PPtSr (#187) by SevenNet-0 (machine-learned potential) → volume 22.4 Å³/atom
SrGe2Te3 (P-3m1) by PET-OMAD-S (machine-learned potential) → elastic constant C44 44.57 GPa, Poisson's ratio (Hill average) 0.242, longitudinal speed of sound in a polycrystal 3.705 km/s, transverse speed of sound in a polycrystal 2.160 km/s, elastic Debye temperature 231.3 K
BaBiNa (#129) by DFT (PBEsol) → volume 36.1 Å³/atom; vs observed: BaBiNa (P-62m): volume 36.16 Å³/atom (diffraction)
Ba5O8SrZr (#71) by r2SCAN meta-GGA (remark: doubtful) → hole mass (harmonic mean over directions) 0.998 m_e
Ga5RuY (#123) by DFT (PBEsol) → density of states within about 0.2 eV of the Fermi level 0.328 states/eV per atom, shear modulus (Hill average) 56.63 GPa, Young's modulus (Hill average) 142.8 GPa, elastic constant C11 188.2 GPa, elastic constant C12 34.38 GPa, elastic constant C13 70.91 GPa
Ca3GeO5 (P-43m) by DFT (PBEsol) (remark: without LO-TO splitting) → highest zone-center phonon frequency 758 cm-1
BeCdHg2Te4 (#82) by HSE06 hybrid DFT → mean electron effective mass 0.09 m_e
Ge5HfN8 (R-3m) by DFT (PBEsol) → hole mass (harmonic mean over directions) 0.393 m_e, shear modulus (Hill average) 136.1 GPa, Young's modulus (Hill average) 336.8 GPa, elastic constant C11 433.6 GPa, elastic constant C12 129.1 GPa
ordered Ta0.25Nb0.75Se2 (#166) by r²SCAN+rVV10 (remark: doubtful: it includes the strain energy of another functional's geometry) → energy of mixing from TaSe2 and NbSe2 in the R-3m structure -1.799 meV/atom
ordered Cs0.4Na0.6H (#12) by optB86b-vdW → formation energy -0.25 eV/atom
Pd2Au (Immm) by DFT (PBEsol) → density of states within about 0.2 eV of the Fermi level 1.446 states/eV per atom, mean Fermi velocity 2.809 10⁵ m/s, Drude plasma energy (mean over directions) 6.283 eV, resistivity times mean free path, ρλ (mean over directions) 6.529 10⁻¹⁶ Ω m²
GeSb (#225) by HSE06 hybrid DFT (remark: doubtful) → mean Fermi velocity 15.11 10⁵ m/s
O8SiTiZr2 (#44), fixed Zr2TiGeO8 cell by PBEsol0 → calculated band gap 4.62 eV
BaGaNiSr (#160), under 2 GPa by PET-MAD-S 1.6 (machine-learned potential) → lowest optical phonon at the zone centre (negative if imaginary) 49.26 cm⁻¹
thortveitite-type Ge2O7Sc2 by r2SCAN meta-GGA (remark: doubtful: two programs disagree under PBEsol) → lowest optical phonon at the zone centre (negative if imaginary) 31.76 cm⁻¹
CaIn2O6Ti (#146) by vdW-DF-cx → calculated smallest direct gap 2.788 eV